| Formula | Space group | Case | observed | Functional | Remark | Calculated bandgap energy [eV] |
|---|---|---|---|---|---|---|
| TaSe2 | R3m, no. 160 | constrained to the TaS2 lattice | unstrained TaSe2 (P63/mmc): band gap 0 eV (a metal, no gap) | PBE+D3(BJ) | - | 0.00 |
| Zr2GaBi | Amm2, no. 38 | strained +4.5% in shear between [001] and [010] | - | DFT-r2SCAN | - | 0.00 |
| GeBiSbTe4 | - | sheet, +0.5% biaxial strain in its plane | - | DFT (LDA) | - | 0.20 |
| KAgCl2 | Cm, no. 8 | - | - | r2SCAN+D3(BJ) | - | 2.43 |
| Sb4S3SeTe2 | - | two-dimensional crystal, in-plane uniaxial ε = +2.4%, ⊥ shortest lattice translation | - | DFT (LDA) | - | 0.46 |
| YSe | Fm-3m, no. 225 | constrained to the YTe lattice | - | PBEsol+SOC | - | 0.00 |
| In4TeSe2S | P3m1, no. 156 | - | - | HSE06@PBE | - | 0.73 |
| Li2CuTeS3I | Cm, no. 8 | biaxially strained by +2% in the (010) plane | - | PBEsol0 | doubtful: the step to a band edge, which was taken from another method's bands, may not hold here | 2.62 |
| TiTaRu2 | P4/mmm, no. 123 | biaxially strained by -2% in the (110) plane | - | DFT-PBEsol | - | 0.00 |
| MgAs2O6 | P42/mnm, no. 136 | - | - | DFT-PBEsol | doubtful | 0.67 |
| RuTe2 | Pa-3, no. 205 | - | band gap 0.39 eV (single crystal, optical absorption) | DFT-r2SCAN | - | 0.31 |
| ordered AlP0.5As0.5 | R3m, no. 160 | - | - | DFT (LDA) | - | 1.31 |